| crystal | space group | system | method | remark | result | experiment |
|---|---|---|---|---|---|---|
| cubic perovskite NdCoO3 | Pm-3m | - | DFT (PBE) | not the ground state | mass density 7.643 g/cm3; mean nearest-neighbor separation 2.054 Å; lattice parameter a 3.793 Å; ⟨d_NN⟩ (Co site, 6-fold coordination) 1.897 Å | a = 3.777 Å (perovskite); NdCoO3 (perovskite, Pnma): density = 7.738 g/cm³ (from unit-cell volume) |
| SbBN2 | P-6m2 | - | rev-vdW-DF2 | - | mass density 5.490 g/cm3; mean nearest-neighbor separation 1.981 Å; lattice parameter a 3.431 Å; unit cell dimension c 4.765 Å; ⟨d_NN⟩ (Sb site, 3-fold coordination) 1.981 Å | - |
| HfZrO4 | P21212 | - | r2SCAN meta-GGA | - | mass density 7.510 g/cm3; lattice parameter a 4.933 Å; unit cell dimension b 5.223 Å; unit cell dimension c 5.727 Å; min. NN distance for Zr 2.048 Å | - |
| Hf₂TaTiO₈ | P4̄m2 | - | DFT (PBE) | - | mass density 9.104 g/cm3; mean nearest-neighbor separation 2.022 Å; lattice parameter a 3.547 Å; unit cell dimension c 10.35 Å; ⟨d_NN⟩ (Ta site, 4-fold coordination) 2.005 Å | - |
| wurtzite magnesium selenide | P6₃mc | - | DFT (PBE) | - | mass density 3.188 g/cm3; mean nearest-neighbor separation 2.593 Å; lattice parameter a 4.255 Å; unit cell dimension c 6.861 Å; ⟨d_NN⟩ (Mg site, 4-fold coordination) 2.595 Å | a = 4.145, c = 6.723 Å (hexagonal); MgSe (cubic): density = 4.2 g/cm³ |
| SnZrSSe3 | Pm | - | r2SCAN+D3(BJ) | - | mass density 5.190 g/cm3; mean nearest-neighbor separation 2.609 Å; lattice parameter a 6.135 Å; unit cell dimension b 3.754 Å; unit cell dimension c 6.659 Å; conventional unit cell angle β 92.43 degrees | - |
| TaNbP₂ | P6̄m2 | - | DFT (PBEsol) | - | mass density 8.864 g/cm3; mean nearest-neighbor separation 2.519 Å; lattice parameter a 3.356 Å; unit cell dimension c 6.448 Å; ⟨d_NN⟩ (P site, 6-fold coordination) 2.521 Å | - |
| ZnSnN2 | P3m1 | - | DFT (PBEsol) | - | mass density 6.510 g/cm3; mean nearest-neighbor separation 2.039 Å; lattice parameter a 3.381 Å; unit cell dimension c 5.463 Å; average first-shell bond length around the Sn site 2.022 Å | - |
| SbFeO₃ | R3m | - | DFT (PBEsol) | not the ground state | mass density 6.230 g/cm3; mean nearest-neighbor separation 1.955 Å; lattice parameter a 5.471 Å; unit cell dimension c 6.960 Å; ⟨d_NN⟩ (Sb site, 3-fold coordination) 2.086 Å | - |
| bcc elemental iron | - | - | DFT (PBEsol) | - | mass density 8.583 g/cm3; mean nearest-neighbor separation 2.412 Å; lattice parameter a 2.785 Å; ⟨d_NN⟩ (Fe site, 8-fold coordination) 2.412 Å | density = 7.9 g/cm³ (bcc, 298 K), a = 2.866 Å (bcc, ferrite phase in carbon steel) |
| Zn₂Au₂O₅ | P3̄m1 | - | PBE+D3(BJ) | - | mass density 9.516 g/cm3; mean nearest-neighbor separation 2.146 Å; lattice parameter a 3.278 Å; unit cell dimension c 11.34 Å; ⟨d_NN⟩ (Zn site, 6-fold coordination) 2.207 Å | - |
| Al₃Ga₃As₄P₂ | Cm | - | DFT (PBE) | - | mass density 3.983 g/cm3; mean nearest-neighbor separation 2.418 Å; lattice parameter a 6.930 Å; unit cell dimension b 12.00 Å; unit cell dimension c 6.931 Å; conventional unit cell angle β 109.5 degrees | - |
| Pt₂Co₂SiGe₃ | Pm | - | r2SCAN meta-GGA | - | mass density 10.98 g/cm3; mean nearest-neighbor separation 2.350 Å; lattice parameter a 5.344 Å; unit cell dimension b 3.520 Å; unit cell dimension c 6.063 Å; conventional unit cell angle β 90.55 degrees | - |
| V3O4 | Fd-3m | - | DFT (PBE) | not the ground state | mass density 4.792 g/cm3; mean nearest-neighbor separation 1.957 Å; lattice parameter a 8.439 Å; average first-shell bond length around the V site 2.024 Å | - |
| cubic SrVO₃ | Pm3̄m | -1.2% (110) biaxial strain | DFT (PBEsol) | - | mass density 5.669 g/cm3; mean nearest-neighbor separation 2.048 Å; shortest O nearest-neighbour distance 1.885 Å; first-shell O bond distance (max.) 1.904 Å; out-of-plane strain normal to (110) 0.810 % | - |
| Cu₂ZrWO₆ | R3̄ | - | DFT (PBEsol) | - | mass density 7.403 g/cm3; mean nearest-neighbor separation 1.961 Å; lattice parameter a 5.196 Å; unit cell dimension c 14.34 Å; average first-shell bond length around the Cu site 2.255 Å | - |
| BiScSTe₂ | R3m | - | PBE+D3(BJ) | - | mass density 6.546 g/cm3; mean nearest-neighbor separation 2.845 Å; lattice parameter a 4.044 Å; unit cell dimension c 29.08 Å; ⟨d_NN⟩ (Sc site, 6-fold coordination) 2.786 Å | - |
| aluminum orthotantalate (AlTaO₄) | Cmmm | - | DFT (PBEsol) | - | mass density 7.269 g/cm3; mean nearest-neighbor separation 1.942 Å; lattice parameter a 6.390 Å; unit cell dimension b 6.517 Å; unit cell dimension c 2.983 Å; min. NN distance for Al 1.930 Å | AlTaO4 (alumotantite, Pbcn): density = 7.47 g/cm³ |
| cubic mercury(II) telluride | F4̄3m | +0.8% axial strain in the [110] direction | DFT (PBE) | - | mass density 7.373 g/cm3; mean nearest-neighbor separation 2.883 Å; shortest Te nearest-neighbour distance 2.883 Å; first-shell Te bond distance (max.) 2.887 Å; average strain perpendicular to the loading direction -0.266 % | unstrained HgTe (zincblende, F-43m): density = 8.21 g/cm³ |
| LiY₃Pd₂Ag₂ | R3̄m | - | DFT (PBE) | - | mass density 6.226 g/cm3; mean nearest-neighbor separation 2.838 Å; lattice parameter a 4.496 Å; unit cell dimension c 32.10 Å; ⟨d_NN⟩ (Ag site, 7-fold coordination) 2.801 Å | - |
| Gd2O2Se | P-3m1 | - | DFT (PBEsol) | - | mass density 8.056 g/cm3; mean nearest-neighbor separation 2.431 Å; lattice parameter a 3.854 Å; unit cell dimension c 6.818 Å; ⟨d_NN⟩ (Gd site, 4-fold coordination) 2.298 Å | a = 3.873, c = 6.854 Å (diffraction) |
| CoRuGeSi | P4mm | - | DFT (PBEsol) | - | mass density 8.504 g/cm3; mean nearest-neighbor separation 2.368 Å; lattice parameter a 3.116 Å; unit cell dimension c 5.245 Å; ⟨d_NN⟩ (Ru site, 12-fold coordination) 2.725 Å | - |
| MgCd₂S₂Se | P3m1 | - | DFT (PBE) | - | mass density 4.135 g/cm3; mean nearest-neighbor separation 2.550 Å; lattice parameter a 4.205 Å; unit cell dimension c 20.57 Å; ⟨d_NN⟩ (Cd site, 4-fold coordination) 2.590 Å | - |
| AgCu₅Sn₆ | P3̄m1 | - | r2SCAN meta-GGA | - | mass density 8.127 g/cm3; mean nearest-neighbor separation 2.617 Å; lattice parameter a 4.172 Å; unit cell dimension c 15.42 Å; ⟨d_NN⟩ (Ag site, 8-fold coordination) 2.821 Å | - |
| CaZnZr₂O₆ | P4/mmm | - | DFT (PBEsol) | - | mass density 4.671 g/cm3; mean nearest-neighbor separation 2.207 Å; lattice parameter a 4.085 Å; unit cell dimension c 8.180 Å; ⟨d_NN⟩ (Zr site, 6-fold coordination) 2.044 Å | - |
| W4Se3Te5 | Pm | - | r2SCAN+D3(BJ) | - | mass density 9.267 g/cm3; mean nearest-neighbor separation 2.662 Å; lattice parameter a 6.065 Å; unit cell dimension b 3.422 Å; unit cell dimension c 13.90 Å; conventional unit cell angle β 90.17 degrees | - |
| InScMn₂O₆ | P3̄m1 | (0001)-layered antiferromagnetic order | DFT (PBEsol) | - | mass density 5.407 g/cm3; mean nearest-neighbor separation 1.962 Å | - |
| La2MnVO6 | P4/mmm | - | DFT (PBE) | - | mass density 6.708 g/cm3; mean nearest-neighbor separation 2.102 Å; lattice parameter a 3.880 Å; unit cell dimension c 7.887 Å; ⟨d_NN⟩ (Mn site, 6-fold coordination) 1.947 Å | - |
| WO₂Cl | P4/mmm | +1.6% (001) biaxial strain | DFT-LDA | - | mass density 6.074 g/cm3; mean nearest-neighbor separation 2.020 Å | - |
| Y₄Ga₃BN₈ | Pm | - | DFT (PBE) | - | mass density 4.797 g/cm3; mean nearest-neighbor separation 1.919 Å; lattice parameter a 6.746 Å; unit cell dimension b 3.674 Å; unit cell dimension c 9.607 Å; conventional unit cell angle β 91.16 degrees | - |
| SnCl4 | P2/c | - | PBE+D3(BJ) | - | mass density 3.180 g/cm3; mean nearest-neighbor separation 2.414 Å; lattice parameter a 6.350 Å; unit cell dimension b 7.261 Å; unit cell dimension c 6.219 Å; conventional unit cell angle β 108.4 degrees | - |
| W₃Zr₄MoSi₈ | Pm | - | DFT (PBEsol) | - | mass density 8.224 g/cm3; mean nearest-neighbor separation 2.477 Å; lattice parameter a 6.667 Å; unit cell dimension b 3.737 Å; unit cell dimension c 10.03 Å; conventional unit cell angle β 91.33 degrees | - |